Simulation summary

r2SCAN meta-GGA gives ScInSi2O7 [C2] an a of 6.598 Å, a unit-cell parameter b of 8.584 Å and a c of 4.705 Å. r2SCAN meta-GGA gives the point defect V_{Ta}^× in TiTaRu2 intermetallic [Fm-3m] (32-atom cell, from the pure elements) (remark: doubtful: it includes the strain energy of another functional's geometry) an E_f of 1.22 eV. DFT (PBEsol) predicts that CsSrCl3 (cesium strontium chloride) [Cmcm] has a conduction-band effective mass of 0.42 m0. MACE-MPA-0 (machine-learned potential) predicts that the point defect O_{i}^× in rock-salt ScN (32-atom cell, N-rich) has an E_f of 1.14 eV. DFT (PBE) gives W2MoSi6 (tungsten molybdenum silicide) [C2/m] a minimum nearest-neighbour distance of 2.595 Å. MACE-MPA-0 (machine-learned potential) gives Mn3Sn intermetallic [P63/mmc] an E_form of 0.09 eV atom⁻¹. vdW-DF-cx gives the point defect C_{N} (site 1 of 2) in β-Si3N4 [P63/m] (1 in 16) a total spin moment ms of the cell of 1 μB and a maximum atom-resolved spin moment of 0.353 μB. DFT (PBEsol) predicts that PtPdSi2 (platinum palladium silicide) [Pmn21] has a volume of 14.8 Å³ per atom. PBE+D3(BJ) gives TiVSnS6 (titanium vanadium tin sulfide) [Cm] an E_form of -0.91 eV atom⁻¹. DFT (PBE) gives LaY intermetallic [R3m] an a of 3.684 Å, a c of 53.18 Å, a mass per unit volume of 5.447 g cm⁻³, an average distance from each atom to its closest neighbor of 3.601 Å and a minimum nearest-neighbour distance of 3.540 Å. DFT (PBEsol) predicts that the (110) surface of LiAuCuIn [F-43m] (4.4 Å film) has a surface formation energy of 0.86 J m⁻². rev-vdW-DF2 gives In9AlGa2Se12 (indium aluminum gallium selenide) [P31m] a calculated electronic band gap of 0.36 eV. HSE06@PBE predicts that the (110) surface plane of BeZnO2 (beryllium zinc oxide) [I-42d] (7.6 Å film) has a conduction band minimum below the vacuum level of 3.30 eV. DFT (PBEsol) gives the (10-11) surface plane of RhPd intermetallic [R-3m] (4.7 Å film) a surface formation energy of 2.19 J m⁻². PET-MAD-S 1.6+D3(BJ) (machine-learned potential) predicts that ordered CaSe0.5S0.5 [P4/mmm] has a Voigt–Reuss–Hill shear modulus of 39.35 GPa, a polycrystalline Young's modulus (Hill) of 95.62 GPa, a formation energy referenced to the Fm-3m phases of CaS and CaSe of 14.84 meV per atom, a Poisson's ratio (Hill) of 0.215, a polycrystalline longitudinal sound velocity of 5.752 km s⁻¹ and an aggregate shear-wave velocity VS of 3.466 km s⁻¹. r2SCAN meta-GGA predicts that the point defect In_{Si} (next to 5 Si and 5 W) in ordered W0.75Mo0.25Si2 [Pmmm] (1 in 16) has a mean density of states in a window of roughly ±0.4 eV centred on EF of 0.173 states/eV per atom. PBE+D3 predicts that the point defect Se_{P} in hexagonal Na3P (1 in 6) has a calculated energy separation between the highest filled and lowest empty states of 0.000 eV. DFT-LDA predicts that B1 PbSe(001) (12.2 Å film) has an IP of 4.71 eV. DFT (PBE) predicts that zinc-blende BAs has a calculated minimum direct band gap of 3.279 eV. Measurements on it find a smallest direct gap of 4.12 eV (zinc blende, 300 K, spectroscopic ellipsometry). optB88-vdW gives an ultrathin sheet of ordered Hf0.5Ti0.5S2 [P2/m] (2 layers) a conduction band minimum below the vacuum level of 6.01 eV. DFT (PBE) gives tetragonal SrHfO3(100) (11.6 Å film) an IP of 5.98 eV. DFT (PBEsol) predicts that the (110) surface plane of EuZn3 intermetallic [Fm-3m] (4.7 Å film) has a net magnetic moment μ of 1.84 μB/atom. DFT-LDA gives a (110) film of PbSnTe2 (about 10 Å thick ({100} on the underlying cubic axes)) a calculated minimum direct band gap of 0.233 eV. rigid-ion Morse (force field) gives ordered Ge0.5Si0.5O2(010) [Cmmm] (12.3 Å film) a surface formation energy of 1.85 J m⁻². MACE-MPA-0 (machine-learned potential) predicts that CoNiCdGe [P4mm] has an E_form of -0.07 eV atom⁻¹. DFT-LDA gives the point defect V_{Ga}^× in ordered AgAl0.5Ga0.5S2 [I-4] (32-atom cell) (remark: doubtful: the moment doesn't fit the electron count, so bands are partly filled on this k-mesh) a calculated largest Eg near the Fermi energy of 1.233 eV and a calculated energy separation between the highest filled and lowest empty states of 0.000 eV. rVV10 gives ordered Sn0.25Ge0.75I2 [R-3m] a conduction-band effective mass of 0.30 m0. PBE+D3(BJ) gives a sheet of BiSb3Te6 [Cm] (1 layer) an IP of 5.01 eV. PBE+D3(BJ) gives a sheet of In3TeSeS [Cm] (2 layers) a conduction-band effective mass of 0.17 m0. rVV10 predicts that VGeSn(010) [Fdd2] (11.2 Å film) has an E_vac − EF of 4.40 eV. DFT (PBEsol) gives PtAl2 intermetallic [I4/mmm] (under +1% of biaxial strain in the (001) plane) an a of 4.211 Å and a c of 5.824 Å. DFT (PBEsol) gives CsCl-type MgDy a mean density of states in a window of roughly ±0.2 eV centred on EF of 8.619 states/eV per atom, an average electron speed at the Fermi level of 0.441 10⁵ m/s, a spin polarization around the Fermi energy of -85.82 % and a maximum atom-resolved spin moment of 4.649 μB. Experiment gives MgDy (Pm-3m) an ordered moment of 6 μB (powder, for Dy, neutron diffraction).